DFT results

V2WCr2 (space group R-3m) by GGA-PBEsol -> density of states within about 0.2 eV of the Fermi level 0.584 states/eV per atom, shear modulus (Hill average) 93.99 GPa, Young's modulus (Hill average) 250.8 GPa, elastic constant C11 372.9 GPa, elastic constant C12 177.3 GPa, elastic constant C13 207.2 GPa
cubic NaNbO₃, under 2 GPa by HSE -> volume 12.0 Å³/atom; vs measured: NaNbO3 (Pm-3m) at ambient pressure: volume = 12.24 Å³/atom (diffraction)